DFT results

## Co2Fe3Ni (space group No. 65), +1.5% biaxial strain in the (010) plane
DFT-PBE results
longest distance from Co to its first shell of neighbours: 3.050 Å
strain normal to the (010) plane: -1.379 %

## HfO6Pb2Ti (space group No. 160)
DFT-PBEsol results
mean electron effective mass: 1.15 m_e

## Co3NiSi8 (space group R-3m)
revPBE results
density of states within about 0.4 eV of the Fermi level: 0.278 states/eV per atom

## RhAg3Sn4 (space group P2/m)
r2SCAN+rVV10 results
density of states within about 0.2 eV of the Fermi level: 0.396 states/eV per atom

## Ba2O9SrTi3 (space group No. 38)
DFT-PBEsol results
calculated band gap: 1.98 eV

## HfZrSi2 (space group P21/m), -0.5% biaxial strain in the (001) plane
DFT-PBE results
volume: 17.4 Å³/atom

## AgAlCoCu (space group No. 119), +1% biaxial strain in the (001) plane
DFT-PBEsol results
volume: 13.1 Å³/atom

## Li3PS4 (space group No. 121)
HSE06@PBE results
calculated smallest direct gap: 3.905 eV

## GePt3Si3Ti (space group No. 6), -1% uniaxial strain along [010]
PET-MAD-S 1.6 (machine-learned potential) results
volume: 15.5 Å³/atom

## CdFeNbO5 (space group No. 15)
PBE+U results
net magnetic moment: 0.00 μB/atom

## La2LuO6Y (space group No. 6)
DFT-PBE results
density: 7.062 g/cm³
mean distance to the nearest neighbour: 2.278 Å
lattice constant a: 5.958 Å
lattice constant b: 3.779 Å
lattice constant c: 6.659 Å
β of the conventional cell: 90.80 °

## wurtzite SZn, +2.25% uniaxial strain along [0001], other dimensions held
rev-vdW-DF2 results
remark: without LO-TO splitting
highest zone-center phonon frequency: 313 cm-1
expt.: unstrained SZn (F-43m): highest zone-centre phonon = 277 cm⁻¹ (Raman scattering at room temperature)

## Al7Co13Ga6 (space group No. 148)
DFT-PBE results
largest spin moment on one atom: 0.690 μB

## MoSeTe (space group No. 160), +2% biaxial strain in the (0001) plane
HSE06@PBE results
calculated band gap: 0.85 eV

## GeCP2H5I3 (space group No. 38)
LAK results
mean electron effective mass: 0.41 m_e

## O6PbSrTi2 (space group No. 123), -3% biaxial strain in the (001) plane
DFT-r2SCAN results
remark: doubtful
mean electron effective mass: 0.67 m_e

## PdCo2 (space group Immm)
DFT-PBEsol results
density: 10.40 g/cm³
mean distance to the nearest neighbour: 2.486 Å
lattice constant a: 2.588 Å
lattice constant b: 3.494 Å
lattice constant c: 7.917 Å
mean distance from the Co site to its 12 nearest neighbours: 2.561 Å

## YSc2AlN4 (space group R3m)
DFT-HSE06 results
calculated band gap: 1.19 eV

## Ta4Nb3C7 (space group R-3m)
PET-OMat-S (machine-learned potential) results
elastic constant C44: 205.6 GPa
Poisson's ratio (Hill average): 0.263
longitudinal speed of sound in a polycrystal: 6.809 km/s
transverse speed of sound in a polycrystal: 3.861 km/s
elastic Debye temperature: 569.3 K

## BaO2SSn (space group No. 123)
PBE+D3 results
volume: 18.9 Å³/atom

## ZrNiGe2 (space group Pmn21), +1% biaxial strain in the (010) plane
MACE-MPA-0 (machine-learned potential) results
energy relative to the unstrained cell: 1.555 meV/atom
mean in-plane stress, positive in tension: 1.506 GPa

## NbO5Ta (space group No. 31), +2.4% biaxial strain in the (001) plane
PET-MAD-S 1.6 (machine-learned potential) results
volume: 14.3 Å³/atom

## BiBr2F2Na (space group No. 99), on the lattice of NaBiF2Cl2
PBE0 results
calculated smallest direct gap: 3.434 eV

## CdCu3S2Se2 (space group No. 156), at 8 GPa
DFT-PBE results
bulk modulus: 101 GPa